- Cs2ScInBr6 (space group R-3): optPBE-vdW formation energy per atom -1.89 eV per atom
- Ca2La2O2S3 (space group C2/m): LDA (remark: doubtful) hole effective mass mh* harmonically averaged over directions 0.923 m_0
- NiPt (space group R-3m, No. 166): r²SCAN net spin moment 0.56 μB per atom; vs measured: Ni0.5Pt0.5 (alloy, Fm-3m): saturation moment per atom = 0.22 μB (average moment per atom)
- Sc2SnSe (space group R-3m, No. 166), on the lattice of Sc2GeSe: PBEsol lowest zone-center optical phonon frequency (negative if imaginary) 155.8 cm⁻¹